Calculated properties

According to r2SCAN, In5AlP3As3 [P3m1] has a computed widest gap near the Fermi level of 0.853 eV and a computed gap between filled and empty levels of 0.853 eV.

According to HSE06, ceria (cerium(IV) oxide) has a computed widest gap near the Fermi level of 3.437 eV and a computed gap between filled and empty levels of 3.437 eV. In experiments on it, the band gap is 3.2 eV (bulk).

According to PBE, Si substituting for Ge in Bi2GeO5 [Cmc2_1, orthorhombic] (1 in every 4 substituted) has a computed widest gap near the Fermi level of 2.618 eV and a computed gap between filled and empty levels of 2.618 eV. In experiments on Bi2GeO5 (orthorhombic, Cmc21), the optical gap is 3.35 eV (powder, nanostructure, from absorption edge near 370 nm, nanosheet microflowers, UV-vis diffuse reflectance).

At the HSE06 level, As substituting for Se (site 3 of 5) in ordered W0.25Mo0.75S0.75Se1.25 [P3m1, trigonal] (20% As doping) shows a computed widest gap near the Fermi level of 0.604 eV and a computed gap between filled and empty levels of 0.000 eV.

According to PBE, Cr substituting for Mo in ordered W0.5Mo0.5Se2 [P-6m2, hexagonal] (1 in every 4 substituted) (remark: doubtful) has a computed widest gap near the Fermi level of 0.647 eV and a computed gap between filled and empty levels of 0.647 eV. When W0.5Mo0.5Se2 (monolayer, P63/mmc) is measured, the optical gap is 1.57 eV (monolayer, 300 K, photoluminescence).

At the GLLB-SC level, ordered CdS0.25Se0.25Te0.5 [R3m, rhombohedral] shows a computed widest gap near the Fermi level of 0.627 eV and a computed gap between filled and empty levels of 0.627 eV.

At the HSE06@PBE level, B2AsSb [R3m, rhombohedral] shows a computed widest gap near the Fermi level of 1.283 eV and a computed gap between filled and empty levels of 1.283 eV.

At the PBEsol level, ordered PbSe0.5Te0.5 [P1, triclinic] shows a computed widest gap near the Fermi level of 0.422 eV and a computed gap between filled and empty levels of 0.422 eV. Experiment gives PbSe0.5Te0.5 (alloy, Fm-3m) a band gap of 0.3 eV (300 K, optical gap).

At the PBE level, a neutral Ca vacancy in cubic calcium difluoride (48 atoms/cell) shows a computed widest gap near the Fermi level of 7.381 eV and a computed gap between filled and empty levels of 0.000 eV. Experiment gives undoped CaF2 (Fm-3m) a band gap of 12.0 eV.

At the PBE0 level, a neutral Se vacancy (site 2 of 2) in ordered CdS0.25Se0.5Te0.25 [P3m1, trigonal] (32 atoms/cell) shows a computed widest gap near the Fermi level of 1.981 eV and a computed gap between filled and empty levels of 1.981 eV.

At the HSE06@PBE level, Te substituting for Br in ordered LiBr0.75Cl0.25 [Pm-3m, cubic] (1 in every 12 substituted) shows a computed widest gap near the Fermi level of 3.458 eV, a computed gap between filled and empty levels of 1.252 eV, a net spin moment of the cell of 1 μB and a largest spin moment on one atom of 0.319 μB.

At the PBE level, N substituting for S in thallium vanadium sulfide (Tl3VS4) [I-43m, cubic] (1 in every 16 substituted) shows a computed widest gap near the Fermi level of 1.565 eV and a computed gap between filled and empty levels of 0.000 eV. Experimentally, undoped Tl3VS4 (I-43m) has a band gap of 1.8 eV.

At the r2SCAN+rVV10 level, S substituting for N (site 6 of 8) in GeSi5N8 [Pm] (1 in 24) shows a computed widest gap near the Fermi level of 3.749 eV and a computed gap between filled and empty levels of 0.000 eV.

At the HSE06 level, a neutral N vacancy (site 4 of 4) in ordered Ge1.5Si1.5N4 [C2, monoclinic] (28 atoms/cell) shows a computed widest gap near the Fermi level of 1.195 eV, a computed gap between filled and empty levels of 0.832 eV, a net spin moment of the cell of 0.998 μB and a largest spin moment on one atom of 0.244 μB.

At the HSE06 level, Pb substituting for Bi in a sheet of GeBi2Te4 (under +1% of biaxial strain in its plane, 1 in 8) shows a computed widest gap near the Fermi level of 1.047 eV and a computed gap between filled and empty levels of 0.000 eV.

At the r2SCAN level, Te substituting for P in AlYPAs [Pmm2, orthorhombic] (1 in every 8 substituted) shows a computed widest gap near the Fermi level of 0.921 eV and a computed gap between filled and empty levels of 0.000 eV.